Simulation summary

Crystal; Symmetry; System; expt.; Functional; Remark; Refractive index; Δn
spinel ZnCr2O4; -; -; -; BLYP; of the electrons alone, at long wavelengths; 2.44; 0.000
HgIn2Te4; I-42m; on the r2SCAN+rVV10 structure; -; DFT (PBEsol); on the structure from r²SCAN+rVV10, of the electrons alone, at long wavelengths; 3.46; 0.0693
kyawthuite (BiSbO4); C2/c; -; -; HSE06+D3; of the electrons alone, at long wavelengths; 2.17; 0.0945
calcite CaCO3; R-3c; -; refractive index = 1.58 (powder, average over orientations), size of the birefringence = 0.172 (chalk pigment); HSE06 hybrid DFT; of the electrons alone, at long wavelengths; 1.59; 0.159
hexagonal YInO3; P63cm; -; -; BLYP; of the electrons alone, at long wavelengths; 2.10; 0.0613
α-Na3AlF6; -; -; refractive index = 1.35 (at 5000 nm), size of the birefringence = 0.001 (cryolite, single crystal, at 589 nm); DFT-LDA; of the electrons alone, at long wavelengths; 1.40; 0.00171
C; Fd-3m; geometry optimized with r2SCAN; "refractive index = 2.4173 (diamond, 298 K, type I); C (graphite, P63/mmc): size of the birefringence = 0.5 (single crystal)"; r²SCAN with independent particles and G0W0's gap, at long wavelengths; -; 2.26; 0.000
RbCoF3; Pm-3m; on the r2SCAN structure; refractive index = 1.504 (powder, at 589 nm, grain immersion); PBEsol+U; on the structure from r²SCAN, of the electrons alone, at long wavelengths; 1.64; 0.000